Mg2NI (space group Pna21) was studied in r2SCAN meta-GGA, where its net moment equals 0.00 μB per atom. Sr(OCN)2 (space group Fdd2, orthorhombic) was studied in r2SCAN+rVV10, where its density equals 2.83 g/cm³, its energy above competing phases equals 127 meV/atom and its cohesive energy equals 5.95 eV/atom. Within HSE06 hybrid DFT, Mg2HgF6 (space group C2/m, monoclinic) is found to have a net moment of 0.00 μB per atom. Within r2SCAN meta-GGA, Cu2TcBr6 (space group R-3, rhombohedral) is found to have a magnetisation μ0M in r2SCAN of 0.00 T. Within r2SCAN meta-GGA, La2Co15Al2 (space group R-3m, rhombohedral) is found to have a density of 7.93 g/cm³, an energy above competing phases of 74 meV/atom, a cohesive energy of 4.58 eV/atom and a states at Fermi level of 0.66 per eV per atom. Tm2Zr3Pd10Sn5 (space group R-3m, rhombohedral) was studied in DFT (PBE) (remark: 4f moments left out), where its net moment equals 0.00 μB per atom. Within r2SCAN meta-GGA, RbInTe2 (space group I4/mcm, tetragonal) is found to have an electronic permittivity by r2SCAN of 6.16. CuFe2O4 (space group P21/m, monoclinic) was studied in r2SCAN+rVV10, where its energy of formation equals -1.40 eV per atom. Measurements on CuFe2O4 (phase not stated) find a formation enthalpy of -1.4332 eV/atom (298 K). Within r2SCANh, Cu3AsSe3 (space group R-3, rhombohedral) is found to have a theoretical least direct gap of 1.24 eV and a density of 5.84 g/cm³. Experimentally, Cu3AsSe3 (mgriite, Fd-3m) has a density of 4.9 g/cm³ (calculated from X-ray cell). Within r2SCAN meta-GGA, YFeB4 (space group Pbam, orthorhombic) is found to have a density of 5.43 g/cm³, an energy above competing phases of -22 meV/atom, a cohesive energy of 6.17 eV/atom and a states at Fermi level of 0.21 per eV per atom. Within r2SCAN+rVV10, Cs2AgUCl6 (space group Fm-3m) (remark: the magnetic order is undecided) is found to have a net moment of 0.30 μB per atom. Pb2TeSe (space group Pm) was studied in HSE06 hybrid DFT, where its theoretical least direct gap equals 0.77 eV. Measurements on PbSe0.5Te0.5 (alloy, Fm-3m) find a band gap of 0.3 eV (300 K, optical gap).